compound; space group; measured; method; result
Cu2B2SeS3; C2; -; AFQMC on the volume (with the RPA's size correction); "bulk modulus K calculated with AFQMC 124.6 GPa; AFQMC equilibrium volume 14.66 A^3/atom; AFQMC volume correction -0.4 %"
Rb3YF6; I4/mmm; volume = 20.16 Å³/atom (diffraction); AFQMC on the volume (with the RPA's size correction); "bulk modulus K calculated with AFQMC 19.9 GPa; AFQMC equilibrium volume 23.18 A^3/atom; AFQMC volume correction -1.3 %"
ScAlCO; P63mc; ScAlCO (R-3m): volume = 11.55 Å³/atom (293 K, diffraction); AFQMC on the volume (with the RPA's size correction and r2SCAN's curve); "bulk modulus K calculated with AFQMC 190 GPa; AFQMC equilibrium volume 11.60 A^3/atom"
NaCaBN2; I-4m2; -; AFQMC on the volume (with the RPA's size correction); "bulk modulus K calculated with AFQMC 58.3 GPa; AFQMC equilibrium volume 17.77 A^3/atom; AFQMC volume correction 0.7 %"
zinc-blende GeSi; -; -; AFQMC on the volume (with the RPA's size correction); "bulk modulus K calculated with AFQMC 90.2 GPa; AFQMC equilibrium volume 21.13 A^3/atom; AFQMC volume correction -0.8 %"
CaIrO3-type Al2O3; Cmcm; "Al2O3 (R-3c): volume = 8.50 Å³/atom (diffraction); Al2O3 (phase not stated): bulk modulus = 263 GPa"; AFQMC on the volume (with the RPA's size correction); "bulk modulus K calculated with AFQMC 207 GPa; AFQMC equilibrium volume 8.22 A^3/atom; AFQMC volume correction 0.6 %"
calcite-type InBO3; -; bulk modulus = 158 GPa (synchrotron powder XRD in a diamond anvil cell at room temperature), volume = 10.36 Å³/atom (296 K, diffraction); AFQMC on the volume (with the RPA's size correction); "bulk modulus K calculated with AFQMC 176 GPa; AFQMC equilibrium volume 10.41 A^3/atom; AFQMC volume correction -0.8 %"
NaBeAsO4; I-4; -; AFQMC on the volume (with the RPA's size correction); "bulk modulus K calculated with AFQMC 68.9 GPa; AFQMC equilibrium volume 12.12 A^3/atom; AFQMC volume correction 0.7 %"
AgCu2PSe4; I-42m; -; AFQMC on the volume (with the RPA's size correction); "bulk modulus K calculated with AFQMC 71.5 GPa; AFQMC equilibrium volume 21.45 A^3/atom; AFQMC volume correction -1.4 %"
Na3OI; Pm-3m; -; AFQMC on the volume (with the RPA's size correction); "bulk modulus K calculated with AFQMC 31.9 GPa; AFQMC equilibrium volume 20.44 A^3/atom; AFQMC volume correction 0.5 %"
CaY2Se2S2; P2/m; -; AFQMC on the volume (with the RPA's size correction and r2SCAN's curve); "bulk modulus K calculated with AFQMC 49 GPa; AFQMC equilibrium volume 26.59 A^3/atom"
Si2BP; I-42d; -; AFQMC on the volume (with the RPA's size correction); "bulk modulus K calculated with AFQMC 127.6 GPa; AFQMC equilibrium volume 15.17 A^3/atom; AFQMC volume correction 0.3 %"